Simulation summary

Compound  Space group  System  Functional  Remark  Result  experimental value
MoSiC2  P-4m2  -  DFT-PBEsol  -  elastic stiffness constant C33 354.5 GPa; elastic stiffness constant C44 63.01 GPa; Voigt-Reuss-Hill Poisson ratio ν_VRH 0.363  -
BiNbLi2O6  R-3  -  DFT-r2SCAN  -  frequency of the lowest Γ-point optical mode (negative values denote imaginary frequencies) 120.5 cm^-1  -
Pt2SnSe6  R-3  neutral point defect Se_Sn, 36-site supercell  DFT-r2SCAN  -  D(E) averaged from about 0.4 eV below to about 0.4 eV above E_F 0.164 states/eV per atom  -
wurtzite GaP(11-20) surface  -  7.7 Å slab  optB88-vdW  -  theoretical direct gap E_g,dir 1.907 eV  GaP (P63mc): band gap = 2.19 eV (nanostructure, film, 10 K, photoluminescence excitation)
bcc Fe(110) surface  Im-3m  5.9 Å slab  DFT-PBEsol  -  work function 5.0 eV  work function = 5 eV (single crystal, (110) face, clean surface)
TiTlCsF6  P3m1  -  DFT (LDA)  doubtful: the cell and its end members may not have kept one structure  ΔE_mix vs. P-3m1 Tl2TiF6 and P-3m1 Cs2TiF6 6.908 meV atom⁻¹  -
SnGeS4  P2/m  sheet, 3 layers  PBE+D3(BJ)  -  theoretical energy gap 0.9 eV  -
ordered CdSe0.25Te0.75  Cm  -  DFT-r2SCAN  -  E_form -0.6 eV/atom  -